At the DFT-HSE06 level, Pb2HfF8 (space group C2/m) shows a calculated E_gap of 6.24 eV. At the DFT-HSE06 level, ZnNdAsO (space group P4/nmm, tetragonal) (remark: 4f levels left out) shows a calculated E_gap of 1.60 eV. Measurements on it find a band gap of 1.9 eV (optical). At the DD-r2SCANH with spin-orbit coupling level, SrPb2O3 (space group Pnma) shows a calculated E_gap of 2.91 eV. According to DFT-HSE06, orthorhombic indium(II) sulfide has a calculated E_gap of 1.52 eV. Experimentally, it has a band gap of 1.9 eV (orthorhombic). According to DFT-PBEsol, BiKTe2 (space group R-3m, rhombohedral) has a calculated E_gap of 1.08 eV. According to r2SCAN+rVV10, In4Sr9H (space group I4/m, tetragonal) has a calculated E_gap of 0.00 eV. At the an optimally tuned hybrid with spin-orbit coupling level, silver gallium ditelluride (space group I-42d, tetragonal) shows a calculated E_gap of 1.20 eV. Measurements on it find a band gap of 1.32 eV (chalcopyrite, direct). At the DFT-r2SCAN level, Mo2ScO6 (space group P21/c, monoclinic) shows a calculated E_gap of 0.00 eV.